Compound	Symmetry	System	Theory	Result	experimental value
NaMnCrBr6	F-43m	transition: Curie	r²SCAN+U fit to orders, Monte Carlo	Curie temperature from exchange parameters fitted to energies of magnetic configurations 267 K	-
Cs2Mn4Sb3H	Amm2	-	r²SCAN+rVV10	theoretical Eg (direct) 0.43 eV	-
SrCaLa	P-3m1	-	r2SCAN meta-GGA	net magnetization 0.2 μB per atom	-
MgCrF3	Pm-3m	-	r2SCAN meta-GGA	formation energy -2.7 eV/atom	-
TiO	P-62m	-	phonons alone in PBEsol, at 300 K	electron MFP at room temperature 21.5 nm	-
K2AgBi	Cmcm	start: HSE06	GW (G0W0 from HSE06)	theoretical bandgap energy 1.8 eV	-
HfCo3BeB	P6/mmm	-	r2SCAN meta-GGA	volume per atom 11 Å3/atom	-
FeTiO3	R3c	-	r²SCAN+rVV10	formation energy -2.6 eV/atom	FeTiO3 (ilmenite, R-3): formation enthalpy = -1233.3 kJ/mol (298 K)
CsRb2TlSe2	P21/m	-	HSE06 hybrid DFT	theoretical Eg (direct) 2.65 eV	-
Ga4P5H3	P1	-	r2SCAN meta-GGA	D_calc 3.44 g/cm^3; cohesion energy 3.25 eV/atom	-
KInI2	P4/mmm	-	r2SCAN meta-GGA	formation energy -1.1 eV/atom	-
La2OSeF2	R-3m	-	HSE06 hybrid DFT	theoretical Eg (direct) 3.98 eV; D_calc 6.16 g/cm^3; formation energy ΔEcp relative to the most competing phases 22 meV/atom	-
LuWN3	Pna21	-	HSE06 hybrid DFT	theoretical Eg (direct) 2.28 eV	-
Nb2CN	R3m	-	r2SCAN meta-GGA	formation energy -0.9 eV/atom	-
VOCl	Pmmn	-	r²SCAN+rVV10	theoretical bandgap energy 0.9 eV	band gap = 2.0 eV (orthorhombic layered oxyhalide (FeOCl type), optical absorption)
Ta2VRu3	Cmmm	-	DFT (PBE)	maximum local magnetic moment 0.94 μB; magnetisation μ0M 0.00 T; absolute spin polarisation at the Fermi level 0.0 %; ferromagnetic stabilization energy relative to the lowest competing magnetic order -11 meV per magnetic atom	-
lead manganite (PbMnO3)	P1	-	r²SCAN+rVV10	formation energy -1.7 eV/atom	-
La2H2Se	P-3m1	-	r2SCAN meta-GGA	modulus of rigidity (G) 36 GPa; E 92 GPa	-
Cs2NiO2	I4/mmm	-	HSE06 hybrid DFT	electronic band gap at the HSE06 level 4.21 eV	-
NaCoGeO4	P21/m	-	r2SCAN meta-GGA	modulus of rigidity (G) 55 GPa; E 141 GPa	-
MgCuAl	Cmcm	-	r2SCAN meta-GGA	net magnetization 0.0 μB per atom	-
Li2CoSnS4	Pc	-	r2SCAN meta-GGA	current spin polarization along the optimal direction 0.0 %; max. AM spin splitting 0.00 eV; avg. altermagnetic splitting ΔE_avg 0.000 eV; energy gain of the most stable altermagnetic configuration over the lowest non-altermagnetic one -1.4 meV per magnetic atom	-
NaFePO5	P1	-	HSE06 hybrid DFT	theoretical Eg (direct) 3.13 eV; D_calc 3.14 g/cm^3	-
α-mercuric iodide	-	-	vdW-DF3-opt2	net magnetization 0.0 μB per atom	-
low-temperature orthorhombic NaCN	Pmmn	-	HSE06 hybrid DFT	volume per atom 16 Å3/atom	-
grumiplucite (Bi2HgS4)	-	-	HSE06 hybrid DFT	theoretical Eg (direct) 1.90 eV	band gap = 1.41 eV (powder, diffuse reflectance)
La2Cd2(CN2)5	C2/m	-	r2SCAN meta-GGA	D_calc 4.29 g/cm^3; formation energy ΔEcp relative to the most competing phases 24 meV/atom; cohesion energy 5.57 eV/atom	-
CeMg2C2	P-3m1	-	r2SCAN meta-GGA	volume per atom 15 Å3/atom	-
(C2H4O)2(Cl2)	P-1	-	r²SCAN+D4	volume per atom 11 Å3/atom	-
CaSnSe2	R-3m	-	r2SCAN meta-GGA	net magnetization 0.0 μB per atom	-
LaCrTeO6	P-31c	-	r²SCAN+rVV10	volume per atom 13 Å3/atom	-
KBe2Br2F3	P321	-	HSE06 hybrid DFT	net magnetization 0.0 μB per atom	-